Heusler Pd₂MnAl(111) surface | r2SCAN meta-GGA | surface energy 1.6 J/m²
NaZr₂AsTe₂ (P3̄m1, No. 164) | r2SCAN, with independent particles | film's extinction coefficient k at 365 nm 1.61 | film's refractive index n at 365 nm 3.16
Y3AlO6 (Cmc21) | r2SCAN meta-GGA | volume 13 Å³ per atom
LiPrSb(111) surface (P4/nmm, No. 129) | r2SCAN meta-GGA | surface energy 0.7 J/m²
luzonite-type In₀.₇₅Ga₀.₂₅As (P4̄3m, No. 215) | r2SCAN+rVV10, without spin-orbit coupling, over all directions | electron effective mass 0.03 electron masses; vs lab value: In0.75Ga0.25As (alloy, F-43m): electron mass 0.038 m_e (30 nm, 1.8 K, far-infrared cyclotron resonance)
ordered Mg₀.₅Zn₀.₅Te (P4̄m2, No. 115) | r2SCAN meta-GGA | bulk modulus 43 GPa
beta-HgS (F4̄3m, No. 216) | HSE06 hybrid DFT | theoretical least direct gap 0.36 eV | density 7.43 g/cm³; vs lab value: density 7.712 g/cm³ (sphalerite, 298 K, X-ray density); HgS (F-43m): optical gap 0.54 eV (film, absorption edge from transmission and reflection)
Ti₂SnO₆ (P4₂/mnm, No. 136) | G0W0@r2SCAN (with r2SCAN's spin-orbit coupling added) | theoretical least direct gap by G0W0 with spin-orbit coupling 3.41 eV | theoretical excess of the least direct gap over the band gap by G0W0 with spin-orbit coupling 0.00 eV
perovskite SrBiO₃(010) surface | r2SCAN meta-GGA | surface energy 0.7 J/m²
Cs3ErO3 (C2/m) | r2SCAN+rVV10 (remark: 4f moments left out) | magnetic moment 0.0 μB per atom
Hf5C4N (Immm) | Meep, on r2SCAN | wire-grid extinction ratio at 365 nm 22.0 dB | wire-grid transmittance at 365 nm 67 %
Sc₃AsSe₂ (Immm, No. 71) | r2SCAN meta-GGA | formation energy -1.8 eV per atom
scheelite-type NaTcO4 (I41/a) | AMSET (on r2SCAN's bands) | mobility of electrons in the photodiode 1.7 cm²/(V s) | mobility of holes in the photodiode 0.9 cm²/(V s)
Ag₁₁V₆O₂₆ (P1̄, No. 2) | r2SCAN+U (remark: without scattering by spins) | lattice thermal conductivity along a at 300 K by the Boltzmann equation in r2SCAN+U 1.23 W/(m K) | lattice thermal conductivity along b at 300 K by the Boltzmann equation in r2SCAN+U 1.12 W/(m K) | lattice thermal conductivity along c at 300 K by the Boltzmann equation in r2SCAN+U 1.69 W/(m K) | lattice thermal conductivity in its best direction at 300 K by the Boltzmann equation in r2SCAN+U 1.73 W/(m K) | mean lattice thermal conductivity with one isotope of each element at 300 K by the Boltzmann equation in r2SCAN+U 1.35 W/(m K)
Nd₃FeO₆ (Cmc2₁, No. 36) | r2SCAN meta-GGA | density 6.48 g/cm³ | energy above competing phases 0 meV/atom
La₄PtTe₃ (Cmmm, No. 65) | r2SCAN meta-GGA | density 7.11 g/cm³ | energy above competing phases 27 meV/atom | cohesive energy 5.20 eV/atom | states at Fermi level 0.68 per eV per atom
Rb₃CuSe₂ (R3̄c, No. 167) | HSE06 with spin-orbit coupling, on the junction's k-mesh | theoretical band gap of the junction's crystal, with spin-orbit coupling 2.75 eV
HfBe₂ (P6/mmm, No. 191), wavelength: 555, thickness: 200 | DFT (PBEsol) | yellowness b* 16 | chroma C* 17 | share of sunlight that a flat surface absorbs 42 % | transmittance of daylight through a film 200 nm thick 0.00 % | width of the hyperbolic range of photon energy 0.00 eV | contrast of the reflectance between polarisations at 555 nm 12 points
cuspidine-type La₄Ga₂O₉ | HSE06 hybrid DFT | theoretical least direct gap 5.37 eV | theoretical band gap with spin-orbit coupling 5.36 eV | density 5.70 g/cm³ | energy above competing phases -20 meV/atom
NiVF₆ (R3̄, No. 148) | r2SCAN+U | magnetic moment 0.0 μB per atom
CdBeO₂(110) surface (I4̄2d, No. 122) | r2SCAN meta-GGA | surface energy 1.1 J/m²
wurtz-stannite Cu₂ZnGeTe₄ | r2SCAN meta-GGA | density 5.93 g/cm³ | energy above competing phases 18 meV/atom | cohesive energy 3.00 eV/atom; vs lab value: Cu2ZnGeTe4 (stannite, I-42m): density 6.067 g/cm³ (300 K, X-ray)
La₂MgPtO₆ (P2₁/c, No. 14) | r2SCAN's bands fitted to HSE06's (with spin-orbit coupling) | band gap of the bands used, in HSE06 with spin-orbit coupling 3.89 eV
FeIr₅ (Cmmm, No. 65) | r2SCAN meta-GGA | largest atomic moment 3.23 μB | magnetisation 0.00 T | size of the spin polarisation at Fermi level 0.00 % | lead of parallel spins over the best other order -33 meV per magnetic atom